With GW (G0W0 from PBE), we obtain for aluminum arsenide [P63mc] (in the unit cell of AlP) a calculated E_gap of 2.3 eV. As measured, unstrained AlAs (F-43m) has a band gap of 2.2 eV (0 K).
Calculations on ZrCoBi [F-43m] (+1.5% uniaxial strain along [110], other dimensions held) with B3LYP yield a calculated E_gap of 1.8 eV.
Calculations on Na2Zn2O3 [P43212] (+2% biaxial strain in the (100) plane, other dimensions held) with DFT (r2SCAN) yield a calculated E_gap of 1.7 eV.
Calculations on BeZnS2 [R3m] (+3% biaxial strain parallel to (0001)) with GW (G0W0 from PBE) yield a calculated E_gap of 4.3 eV.
With B3LYP, we obtain for SnTiS2Se2 [P3m1] (+1% biaxial strain parallel to (0001)) (remark: doubtful: the step to a band edge, which was taken from another method's bands, may not hold here) a calculated E_gap of 1.4 eV.
Calculations on 2H-gallium antimonide (+0.5% biaxial strain parallel to (0001)) with revPBE+D3(BJ) (remark: doubtful: the gap is so narrow that the bands may be crossed or inverted) yield a calculated E_gap of 0.1 eV. Experimentally, GaSb (P63mc) has a band gap of 0.84 eV (nanostructure, monochromated valence EELS onset).
With DFT-PBE, we obtain for In4PAs2Sb [R3m] (+3% biaxial strain parallel to (0001)) a calculated E_gap of 0.0 eV.
With DFT (LDA), we obtain for Tl2CdSnTe4 [I-42m] (+1.5% strain applied along the [110] axis) a calculated E_gap of 0.4 eV.
With GW (G0W0 from PBEsol), we obtain for sodium yttrium fluoride [R-3m] a calculated E_gap of 10.6 eV.
With HSE06@PBE, we obtain for Na3SrYSe4 [P-43m] (in the unit cell of Na3CaYSe4) a calculated E_gap of 3.4 eV.
With PBE+SOC, we obtain for PtPd3Ge4 [Pm] a calculated E_gap of 0.0 eV.
With HSE06@PBE, we obtain for BaSrZr2O6 [P4/mmm] a calculated E_gap of 5.1 eV.
Calculations on W2S3Se [P3m1] with revTPSS yield a calculated E_gap of 0.8 eV.
With GW (G0W0 from PBEsol), we obtain for zinc-blende ZnSe [F-43m] (-1.5% biaxial strain parallel to (001)) a calculated E_gap of 2.1 eV. In the lab, ZnSe (F-43m) shows a band gap of 2.7 eV (p-type).
With GW (G0W0 from PBE), we obtain for AlAsO4 [I-4] a calculated E_gap of 7.7 eV.
Calculations on In4AlP2Sb3 [R3m] with HSE06+D3(BJ) yield a calculated E_gap of 0.0 eV.
Calculations on Sc2InGaY2N6 [C2] with DFT-PBEsol yield a calculated E_gap of 1.1 eV.
With HSE06@PBE, we obtain for PbZnS2 [P3m1] a calculated E_gap of 1.5 eV.
With DFT (r2SCAN), we obtain for NiZrF6 [Fm-3m] a calculated E_gap of 3.3 eV.
With DFT-PBE, we obtain for NiO [Cmc21] a calculated E_gap of 0.0 eV. Experimentally, NiO (Fm-3m) has a band gap of 4.2 eV (probably optical gap).
Calculations on HfWSe2Te2 [P2/m] with DFT (r2SCAN) yield a calculated E_gap of 0.0 eV.
Calculations on CaSc2Sn2 [P4mm] (at 8 GPa) with DFT-PBEsol yield a calculated E_gap of 0.0 eV.
With HSEsol, we obtain for YTaS4 [P-4m2] (remark: doubtful: the step to a band edge, which was taken from another method's bands, may not hold here) a calculated E_gap of 0.2 eV.
With HSE06@PBE, we obtain for beta-silicon nitride (starting from the P63 structure) a calculated E_gap of 5.8 eV. Experiment gives Si3N4 (amorphous) a band gap of 5.0 eV (approximate value).
Calculations on KNbSe3 [R3m] with GW (G0W0 from PBE) yield a calculated E_gap of 1.0 eV.
Calculations on SnMgSiGeN4 [Cm] (+2% biaxial strain in the (001) plane, other dimensions held) with mBJ yield a calculated E_gap of 2.1 eV.
Calculations on Sr2ZrTiO6 [Fm-3m] with vdW-DF yield a calculated E_gap of 2.4 eV.
Calculations on ZrSiC2 [Cm] with hybrid DFT (HSE06) yield a calculated E_gap of 1.0 eV.
With B3LYP, we obtain for Mo2SSe2Te [P3m1] (-0.75% strain applied along the [0001] axis) a calculated E_gap of 1.2 eV.
Calculations on SnHfO3 [R-3] (-3% biaxial strain parallel to (0001)) with hybrid DFT (HSE06) yield a calculated E_gap of 2.7 eV.
Calculations on Au2CdSnO4 [P4mm] with hybrid DFT (HSE06) yield a calculated E_gap of 0.0 eV.
With GW (G0W0 from PBE), we obtain for SnGeO4 [Cmmm] (-1% biaxial strain parallel to (001)) a calculated E_gap of 2.8 eV.